DFT results

Ag2UO4 (Cmmm); r²SCAN+D4 (remark: doubtful); mean clamped-ion dielectric constant: 5.029; long-wavelength refractive index n_∞ averaged over polarisation directions: 2.243
ZnCd4Se5 (I-4); PBEsol (remark: doubtful); mean clamped-ion dielectric constant: 8.657; long-wavelength refractive index n_∞ averaged over polarisation directions: 2.942
Sc2Al2B3N7 (Imm2); PBEsol (remark: doubtful); mean clamped-ion dielectric constant: 6.290; long-wavelength refractive index n_∞ averaged over polarisation directions: 2.508
LiIrS2 (P-3m1); LDA (remark: doubtful); mean clamped-ion dielectric constant: 12.74; long-wavelength refractive index n_∞ averaged over polarisation directions: 3.569
S7O6F30 (R-3); r2SCAN; mean clamped-ion dielectric constant: 2.173; long-wavelength refractive index n_∞ averaged over polarisation directions: 1.474; birefringence Δn (n_e − n_o): 0.012
Cs2AgBiBr6 (Fm-3m), +2% biaxial strain in the (111) plane; PBEsol; mean clamped-ion dielectric constant: 5.391; long-wavelength refractive index n_∞ averaged over polarisation directions: 2.322; birefringence Δn (n_e − n_o): -0.008
Ca2P2O7 (C2/m); r2SCAN; mean clamped-ion dielectric constant: 2.638; long-wavelength refractive index n_∞ averaged over polarisation directions: 1.624; vs experiment: Ca2P2O7 (phase not stated): refractive index = 1.585 (at 589 nm)
Ba2HgSe2F2 (P-4m2); PBEsol (remark: doubtful); mean clamped-ion dielectric constant: 5.882; long-wavelength refractive index n_∞ averaged over polarisation directions: 2.425
CsH (Pm-3m); PBEsol; mean clamped-ion dielectric constant: 3.942; long-wavelength refractive index n_∞ averaged over polarisation directions: 1.985; birefringence Δn (n_e − n_o): 0.000; vs experiment: CsH (Fm-3m): refractive index = 1.28 (at 589 nm)
anti-CdCl2-type Cs2O (R-3m), +3% biaxial strain in the (0001) plane, other dimensions held; LDA (remark: doubtful); mean clamped-ion dielectric constant: 4.632; long-wavelength refractive index n_∞ averaged over polarisation directions: 2.152
NaSbO3 (Cmcm); PBEsol (remark: doubtful); mean clamped-ion dielectric constant: 4.438; long-wavelength refractive index n_∞ averaged over polarisation directions: 2.107; vs experiment: NaSbO3 (R-3): refractive index = 1.75 (powder, commercial grade, about 95% pure)
Ba3OS2 (P-3m1), P3m1 order with 17% unlike pairs; r²SCAN+D3(BJ)-ATM; mean clamped-ion dielectric constant: 4.407; long-wavelength refractive index n_∞ averaged over polarisation directions: 2.099
RbNaPb2P2 (P3m1); PBEsol (remark: doubtful); mean clamped-ion dielectric constant: 11.56; long-wavelength refractive index n_∞ averaged over polarisation directions: 3.401
K3NaAu2Sb2 (Pm); PBEsol (remark: doubtful); mean clamped-ion dielectric constant: 9.372; long-wavelength refractive index n_∞ averaged over polarisation directions: 3.061
PbZnTe2 (R3m); SG4 (remark: doubtful); mean clamped-ion dielectric constant: 10.43; long-wavelength refractive index n_∞ averaged over polarisation directions: 3.230
Na2H4BO4Cl (P4/nmm); EV93; mean clamped-ion dielectric constant: 2.307; long-wavelength refractive index n_∞ averaged over polarisation directions: 1.519; birefringence Δn (n_e − n_o): -0.023; vs experiment: refractive index = 1.519 (at 589 nm, in the basal plane)
MgBeCd2Te4 (P3m1); PBEsol (remark: doubtful); mean clamped-ion dielectric constant: 7.479; long-wavelength refractive index n_∞ averaged over polarisation directions: 2.735
CsNa2NbSe4 (I-42m); AK13; mean clamped-ion dielectric constant: 3.625; long-wavelength refractive index n_∞ averaged over polarisation directions: 1.904; birefringence Δn (n_e − n_o): 0.034
LiBaSrO6At (F-43m); PBEsol (remark: doubtful); mean clamped-ion dielectric constant: 4.358; long-wavelength refractive index n_∞ averaged over polarisation directions: 2.088
Ta2Pt2AlIn (P-4m2); PBEsol (remark: doubtful); mean clamped-ion dielectric constant: 22.39; long-wavelength refractive index n_∞ averaged over polarisation directions: 4.732
K2SCl4Br2 (I4/mmm); HLE16; mean clamped-ion dielectric constant: 3.104; long-wavelength refractive index n_∞ averaged over polarisation directions: 1.762; birefringence Δn (n_e − n_o): 0.136
LiNbRhTl (F-43m); PBEsol (remark: doubtful); mean clamped-ion dielectric constant: 27.51; long-wavelength refractive index n_∞ averaged over polarisation directions: 5.245
Na2TlNbO4 (I-42m); PBEsol; mean clamped-ion dielectric constant: 3.919; long-wavelength refractive index n_∞ averaged over polarisation directions: 1.980; birefringence Δn (n_e − n_o): -0.012
FrK2Ag3Sb2 (R-3m); PBEsol (remark: doubtful); mean clamped-ion dielectric constant: 9.245; long-wavelength refractive index n_∞ averaged over polarisation directions: 3.041